Crystal  Symmetry  System  Functional  GGA-PBEsol bandgap Eg [eV]  expt.
C54 titanium digermanide  -  compare: mixture  PBEsol  0.00  band gap = 0 eV (metallic, no gap)
MgTa2O6  P42/mnm  compare: structure  PBEsol  2.93  band gap = 4.28 eV (absorption edge in optical transmission)
Al24AgTi7  P4/mmm, No. 123  compare: mixture  PBEsol  0.00  -
Y4Ge3  I-43d  compare: mixture  PBEsol  0.00  -
MgSnSb2  I-42d  compare: mixture  PBEsol  0.34  -
Al2CoY  Cmcm, No. 63  compare: mixture  PBEsol  0.00  -
K2NiF4-type MoSr2O4  -  compare: elements  PBEsol  0.00  band gap = 0 eV (a metal, no gap)
ZnTi2N  Cmcm, No. 63  compare: mixture  PBEsol  0.00  -
Ta2CuGa3  P63/mmc  compare: mixture  PBEsol  0.00  -
ordered TiGe1.5Si0.5  C222_1, No. 20  compare: mixture  PBEsol  0.00  -
OsRe  P-6m2, No. 187  compare: elements  PBEsol  0.00  -
Sc8CN3  R-3m, No. 166  compare: mixture  PBEsol  0.00  -